Simulation summary

With DFT (PBE), we obtain for a (110) slab of AlP (around 10 angstroms thick, outermost phosphorus swapped out for arsenic) a calculated band gap of 0.81 eV.
Calculations on a 2D sheet of 3R-MoSe2 (space group R3m, No. 160) (5 layers thick) with PBE+D3(BJ) yield a calculated band gap of 0.74 eV. As measured, MoSe2 (3-layer polytype, R3m) has an optical gap of 1.51 eV (nanostructure, 2 layers, photoluminescence).
With PBE0@PBE, we obtain for thortveitite-type O7Si2Y2 a calculated band gap of 7.48 eV.
With DFT (PBE), we obtain for AlNi(10-10) surface (space group R-3m, No. 166) (3.9 Å thin film) a calculated band gap of 0.00 eV. When bulk AlNi (CsCl structure, Pm-3m) is measured, the band gap is 0 eV (metallic, no gap).